Computed values

PET-OMat-S (machine-learned potential) predicts that chalcostibite CuSbS₂ (under uniaxial strain of -1% in the [001] direction) has a mean lattice thermal conductivity at 300 K of 2.570 W/(m K) and a mean lattice thermal conductivity at 300 K with a single isotope of each element of 2.576 W/(m K). In experiments on unstrained CuSbS2 (Pnma), the thermal conductivity is 1.5 W/(m K) (300 K).
PET-OMat-S (machine-learned potential) gives wurtzite ZnSe (P6₃mc, No. 186) ((112̄0) plane strained biaxially by +2%) a mean lattice thermal conductivity at 300 K of 10.97 W/(m K), a lattice thermal conductivity across the c axis at 300 K of 11.13 W/(m K), a lattice thermal conductivity along the c axis at 300 K of 10.65 W/(m K) and a mean lattice thermal conductivity at 300 K with a single isotope of each element of 11.56 W/(m K). In experiments on unstrained ZnSe (F-43m), the thermal conductivity is 18 W/(m K) (polycrystal, CVD). In experiments on unstrained ZnSe (sphalerite, F-43m), the thermal conductivity is 19 W/(m K).
PET-MAD-S 1.6 (machine-learned potential) predicts that In2GaN3 (P-3m1) (at 10 GPa) has a mean lattice thermal conductivity at 300 K of 8.875 W/(m K), a lattice thermal conductivity across the c axis at 300 K of 8.223 W/(m K), a lattice thermal conductivity along the c axis at 300 K of 10.18 W/(m K) and a mean lattice thermal conductivity at 300 K with a single isotope of each element of 8.899 W/(m K).
PET-OMat-S+D3(BJ) (machine-learned potential) predicts that Ca6SnO8 (Fm-3m) (at 3 GPa) has a mean lattice thermal conductivity at 300 K of 10.11 W/(m K) and a mean lattice thermal conductivity at 300 K with a single isotope of each element of 10.28 W/(m K).
PET-OMat-S (machine-learned potential) gives LaInSe₂ (lanthanum indium selenide) (Pmn2₁, No. 31) (remark: doubtful) a mean lattice thermal conductivity at 300 K of 1.115 W/(m K) and a mean lattice thermal conductivity at 300 K with a single isotope of each element of 1.118 W/(m K).
DFT-r2SCAN gives InP (indium phosphide) a mean lattice thermal conductivity at 300 K of 77.52 W/(m K) and a mean lattice thermal conductivity at 300 K with a single isotope of each element of 78.39 W/(m K). Measurements on it find a thermal conductivity of 0.68 W/(cm K) (300 K, n-type).
DFT-PBEsol predicts that ZnTe (zinc telluride) has a mean lattice thermal conductivity at 300 K of 22.41 W/(m K) and a mean lattice thermal conductivity at 300 K with a single isotope of each element of 23.71 W/(m K). Experimentally, it has a thermal conductivity of 0.18 W/(cm K), or 18 W/(m K) (300 K, lattice part).
PET-OMat-S+D3(BJ) (machine-learned potential) predicts that ordered Mg₀.₇₅Zn₀.₂₅O (Pm3̄m, No. 221) (pressure: 10 GPa) has a mean lattice thermal conductivity at 300 K of 34.46 W/(m K) and a mean lattice thermal conductivity at 300 K with a single isotope of each element of 36.76 W/(m K).
PET-MAD-S 1.6 (machine-learned potential) predicts that ZnO (zinc oxide) ((101̄0) plane strained biaxially by -1.5%) has a mean lattice thermal conductivity at 300 K of 51.98 W/(m K), a lattice thermal conductivity across the c axis at 300 K of 48.44 W/(m K), a lattice thermal conductivity along the c axis at 300 K of 59.08 W/(m K) and a mean lattice thermal conductivity at 300 K with a single isotope of each element of 58.56 W/(m K). Experiment gives unstrained ZnO (P63mc) a thermal conductivity of 54 W/(m K) (single crystal, along c, 300 K). Experiment gives unstrained ZnO (wurtzite, P63mc) a thermal conductivity of 0.54 W/(cm K) (300 K) and a thermal conductivity of 60 W/(m K) (in the basal plane).
PET-OMat-S (machine-learned potential) gives AlBN₂ (P4̄m2, No. 115) a mean lattice thermal conductivity at 300 K of 112.6 W/(m K), a lattice thermal conductivity across the c axis at 300 K of 128.5 W/(m K), a lattice thermal conductivity along the c axis at 300 K of 80.69 W/(m K) and a mean lattice thermal conductivity at 300 K with a single isotope of each element of 115.7 W/(m K).
PET-MAD-S 1.6 (machine-learned potential) gives ordered Mg₀.₄Zn₀.₆S (R3m, No. 160) a mean lattice thermal conductivity at 300 K of 16.56 W/(m K), a lattice thermal conductivity across the c axis at 300 K of 19.56 W/(m K), a lattice thermal conductivity along the c axis at 300 K of 10.57 W/(m K) and a mean lattice thermal conductivity at 300 K with a single isotope of each element of 17.35 W/(m K).
PET-MAD-S 1.6+D3(BJ) (machine-learned potential) predicts that KSbS2 (C2/c) (+0.75% uniaxial strain along [010]) has a mean lattice thermal conductivity at 300 K of 1.542 W/(m K) and a mean lattice thermal conductivity at 300 K with a single isotope of each element of 1.546 W/(m K). Measurements on unstrained KSbS2 (C2/c) find a thermal conductivity of 1.58 W/(m K) (300 K).